DFT results

According to WC, Au7Sn in Fm-3m, cubic has an average DOS within approximately ±0.2 eV of the Fermi level of 0.304 states/eV per atom. At the GFN1-xTB (tight binding) level, NbPtS3Se in P3m1, trigonal (remark: doubtful: it relaxed to a cell whose proportions differ from the given one's by over 8%) shows a lowest zone-center optical phonon frequency (negative if imaginary) of -134.2 cm^-1. At the r2SCAN-L level, Ti2InB2 in Cmmm shows an atomic volume of 12.7 Å³/atom. According to r2SCAN+SOC, LaRh2ZnIn2 in Cccm, orthorhombic has an atomic volume of 20.3 Å³/atom. At the HSE12s level, CuSn2GaO4 in C2/m, monoclinic (+1% strain applied along the [001] axis) shows a calculated E_g^dir of 2.467 eV, an energy relative to the unstrained structure of 0.727 meV atom⁻¹ and a σ (uniaxial, tension positive) of 1.626 GPa. At the MACE-MPA-0 (machine-learned potential) level, Mg3InGe8 in R-3m, rhombohedral shows an elastic modulus C44 of 12.95 GPa, a Poisson's ratio (Hill) of 0.341, a longitudinal sound speed in the polycrystalline material of 3.765 km s⁻¹, a speed of sound (shear waves, polycrystal) of 1.850 km s⁻¹ and a Debye characteristic temperature from elastic data of 221.0 K. According to PBEsol, ilmenite-type CuVO3 in R-3, rhombohedral has a G_H of 41.19 GPa, an isotropic Young's modulus in the Voigt–Reuss–Hill (VRH) scheme of 114.6 GPa, an elastic modulus C11 of 301.6 GPa, an elastic modulus C12 of 160.3 GPa and an elastic modulus C13 of 116.7 GPa. At the r²SCAN level, β-germanium(IV) nitride in P6_3/m, hexagonal (shear strain of +1.2% between the [1-100] and [11-20] directions) shows a lowest zone-center optical phonon frequency (negative if imaginary) of 112.5 cm^-1, a mean high-frequency relative permittivity of 4.774 and an orientationally averaged refractive index in the long-wavelength limit of 2.185. Experiment gives unstrained Ge3N4 (Fd-3m) a refractive index of 2.4 (Brillouin scattering combined with laser ultrasonics). According to r²SCAN, Ti3NbIn2 in P4/mmm (at 10 GPa) has a lowest zone-center optical phonon frequency (negative if imaginary) of 102.9 cm^-1. At the r²SCAN level, Mg4TaNbN6 in Cm, monoclinic (remark: doubtful: the cell and its end members may not have kept one structure) shows a mixing enthalpy with respect to Cmc21 Mg2TaN3 and Cmc21 Mg2NbN3 of 13.90 meV atom⁻¹. According to MS2, Ti2In in P6_3/mmc, hexagonal has a calculated bandgap of 0.00 eV. According to HSE12s, RbTlCuAuI4 in C2 (-1% uniaxial strain along [100]) (remark: without LO-TO splitting) has a top zone-centre optical mode of 236 cm^-1. According to PBEsol, zinc silicon nitride in R-3m, rhombohedral has an atomic volume of 8.5 Å³/atom. According to PBEsol, KTlLi4Nb2S8 in Pm, monoclinic (remark: without LO-TO splitting) has a top zone-centre optical mode of 494 cm^-1. According to r²SCAN, ordered Sc0.25Al0.75N in P3m1, trigonal (+0.5% (0001) biaxial strain) (remark: without LO-TO splitting) has a top zone-centre optical mode of 821 cm^-1. At the BLYP level, CsRbCa2Sb2 in P4mm, tetragonal (remark: without LO-TO splitting) shows a top zone-centre optical mode of 175 cm^-1.